1. FeTi<sub>2</sub>O<sub>5</sub> (Cmcm), (001) face, 15.0 Å film: r²SCAN+rVV10 computed bandgap energy 0.57 eV
2. LaYAgZn (P4mm), (110) face, 7.7 Å film: WC E<sub>vac</sub> − E<sub>F</sub> 2.55 eV
3. CdS (R3m): N12-SX computed bandgap energy 2.27 eV [experiment: CdS (hexagonal (wurtzite), P63mc): band gap 2.44 eV (powder, UV-Vis diffuse reflectance)]
4. Ag6InSb (P4/mmm), Au substituting for Ag (next to 8 Ag, 2 In and 2 Sb), 1 in 24: SOGGA11 (remark: doubtful: it includes the strain energy of another functional's geometry) substitution energy -0.12 eV
5. V<sub>2</sub>CS<sub>2</sub> (P-3m1): TM DOS near E<sub>F</sub> (about ±0.4 eV) 0.355 states/eV per atom
6. V<sub>5</sub>S<sub>8</sub> (C2/m), Lu<sub>V</sub> center (site 3 of 3), 1 in 10: DFT-HSE06 DOS near E<sub>F</sub> (about ±0.4 eV) 0.022 states/eV per atom, spin polarization ratio near the Fermi energy 96.88 %, total magnetic moment per cell 16 μB, largest atomic spin magnetic moment 1.951 μB
7. BaLaAu<sub>4</sub> (I-4m2), (100) face, 8.4 Å film: HISS DOS near E<sub>F</sub> (about ±0.2 eV) 0.426 states/eV per atom
8. BaPbF<sub>6</sub> (R-3), (11-20) face, 7.4 Å film: DFT-HSE06 computed lowest direct band-gap energy E<sub>dir</sub> 5.828 eV
9. InSnSb (P63mc), (11-20) surface, 6.4 Å film: DFT-PBEsol E<sub>vac</sub> − E<sub>F</sub> 4.01 eV
10. ZnSiPAs (I2<sub>1</sub>2<sub>1</sub>2<sub>1</sub>), S<sub>As</sub> center, 1 in 8: DFT-HSE06 computed largest gap near E<sub>F</sub> 1.564 eV, computed electronic gap between occupied and empty levels 0.000 eV
11. ordered GaP<sub>0.8</sub>Sb<sub>0.2</sub> (Cm): ωB97X computed largest gap near E<sub>F</sub> 5.041 eV, computed electronic gap between occupied and empty levels 5.041 eV
12. Tl<sub>2</sub>PbHfS<sub>4</sub> (C2/c), neutral V<sub>Tl</sub> center, 32-atom cell: DFT-r2SCAN mean outward relaxation of the nearest neighbours around the defect 0.019 angstrom, maximum atomic displacement in the host lattice 0.158 angstrom